Calculated properties

Calculations on L12 FeNi3 with r²SCAN yield a shear modulus of elasticity of 105 GPa and a Young's modulus (Y) of 270 GPa. Calculations on the (102) surface of CuCd2GaTe4 (I-4) with r²SCAN yield a surface energy γ of 0.32 J/m². With r²SCAN, we obtain for orthorhombic YPtCu (Pnma) an incompressibility of 121 GPa. With r²SCAN, we obtain for a (31-1) slab of monoclinic Mn3Ga4 (C2/m) an E_vac − EF of 4.33 eV. With PBEsol+DMFT at 600 K with U = 3 eV, J = 0.48 eV and a fixed double counting, we obtain for Cr2AlC MAX phase (P63/mmc) (u: 3.0, j: 0.48, double counting: fixed, bands: pbesol, kelvin: 600) a percentage of magnetic-ion-derived states at the poorer edge of the DMFT gap Eg, reported as 0 if Eg is zero or set by a wide band of 0.00 %. Calculations on tetragonal Mn3B2 (P4/mbm) with r²SCAN yield a maximum local magnetic moment of 2.08 μ_B, a net magnetization of 1.48 T, a magnitude of the spin polarisation P at the Fermi energy of 56 % and an E(lowest non-FM order) − E(FM) of 10 meV per magnetic atom. With r²SCAN, we obtain for hexagonal KBaP (P-62m) an incompressibility of 30 GPa. With AMSET (on r²SCAN's bands), we obtain for rhombohedral CdGa4As4S (R3m) a μe in the photovoltaic cell of 3216.1 cm²/(V s) and a hole drift mobility in the PV cell of 329.6 cm²/(V s). Calculations on orthorhombic SrCaSi (Pnma) with r²SCAN yield a density of 2.85 g cm⁻³, a signed distance to the hull of all other phases (positive above) of -19 meV atom⁻¹ and a cohesive energy Ec of 3.40 eV/atom. Calculations on TaCo3 (R-3m) with r²SCAN yield a volume per atom of 11.8 A^3/atom. In the lab, TaCo3 (R-3m) shows a volume of 12.21 Å³/atom (diffraction). With r²SCAN, we obtain for tetragonal Li2CaGeO4 (I-42m) a magnetic moment of 0.00 μB per atom. Calculations on cubic Ba2MgSeO6 (Fm-3m) with HSE06 yield a calculated band-gap energy of 2.65 eV.